Simulation summary

## Ga4As3N in No. 215
r2SCAN results
cell volume per atom: 19.4 Å3/atom

## ScTa2S6 in No. 12
r2SCAN+rVV10 results
cell volume per atom: 20.7 Å3/atom

## CaSnTeO6 in No. 163
r2SCAN results
cell volume per atom: 13.4 Å3/atom

## Cu0.75Ag0.25AlTe2 in I-42d, random alloy
r2SCAN+rVV10 results
cell volume per atom: 27.8 Å3/atom

## ordered MnI0.5Br1.5 in No. 164
r2SCAN+U+rVV10 results
cell volume per atom: 28.9 Å3/atom

## TiTaC2 in No. 123
r2SCAN results
cell volume per atom: 10.7 Å3/atom

## Ti5C4N in No. 166
r2SCAN results
cell volume per atom: 10.0 Å3/atom

## BaGe2O5 in No. 64
r2SCAN results
cell volume per atom: 12.3 Å3/atom

## Zr2MoO6 in P-1
r2SCAN+U results
cell volume per atom: 11.4 Å3/atom

## SrTeO3 in P21/c
r2SCAN results
cell volume per atom: 17.2 Å3/atom
experiment: SrTeO3 (C2): volume 17.89 Å³/atom (295 K, diffraction)

## Cu1.5Ag0.5CdGeS4 in No. 31, randomly mixed alloy
r2SCAN results
cell volume per atom: 20.5 Å3/atom

## Pr6RuBr10 in P-1
r2SCAN+rVV10 results
cell volume per atom: 34.2 Å3/atom

## Ca0.9Ba0.1MoO4 in No. 88, randomly mixed alloy
r2SCAN results
cell volume per atom: 13.3 Å3/atom

## Ga2Se5 in No. 12
r2SCAN+rVV10 results
cell volume per atom: 24.9 Å3/atom

## MnRh0.5Pt0.5 in No. 221, randomly mixed alloy
r2SCAN results
cell volume per atom: 14.5 Å3/atom

## Nb0.722Ta0.278S3 in P21/m, random alloy
r2SCAN+rVV10 results
cell volume per atom: 18.8 Å3/atom

## Gd1.75La0.25O3 in No. 206, randomly mixed alloy
r2SCAN results
cell volume per atom: 16.1 Å3/atom

## Cu0.367Ag0.633AlO2 in No. 166, randomly mixed alloy
r2SCAN results
cell volume per atom: 10.6 Å3/atom

## Ba2V0.5Fe0.5O4 in No. 14, randomly mixed alloy
r2SCAN+U results
cell volume per atom: 17.4 Å3/atom

## spinel CuCr2Se4
r2SCAN results
cell volume per atom: 19.9 Å3/atom
experiment: volume 19.72 Å³/atom (293 K, diffraction)

## Ir4ZnB3 in Pmmm
r2SCAN results
cell volume per atom: 11.5 Å3/atom
experiment: volume 11.44 Å³/atom (diffraction)

## zinc-blende AlAs in F-43m
r2SCAN results
cell volume per atom: 22.9 Å3/atom
experiment: volume 22.67 Å³/atom (diffraction)

## Mg0.625Zn0.375GeO3 in No. 148, randomly mixed alloy
r2SCAN results
cell volume per atom: 9.8 Å3/atom

## C12H10N2O4SZn in No. 15
r2SCAN+rVV10 results
cell volume per atom: 9.9 Å3/atom

## Cu2In2O5 in No. 33
r2SCAN results
cell volume per atom: 11.9 Å3/atom
experiment: volume 11.85 Å³/atom (diffraction)

## hexagonal ZrRuP
r2SCAN results
cell volume per atom: 15.2 Å3/atom

## orpiment (As2S3) in P21/c
r2SCAN+rVV10 results
cell volume per atom: 23.6 Å3/atom
experiment: volume 23.38 Å³/atom (diffraction)

## ZrCoAs in Pnma
r2SCAN results
cell volume per atom: 15.1 Å3/atom

## AcScF6 in R-3
r2SCAN results
cell volume per atom: 20.5 Å3/atom

## Ba2MgGa in R3m
r2SCAN+rVV10 results
cell volume per atom: 42.7 Å3/atom

## Ba6RhPd in No. 12
r2SCAN+rVV10 results
cell volume per atom: 48.0 Å3/atom

## Ti0.75Nb2.25B4 in No. 71, randomly mixed alloy
r2SCAN results
cell volume per atom: 10.3 Å3/atom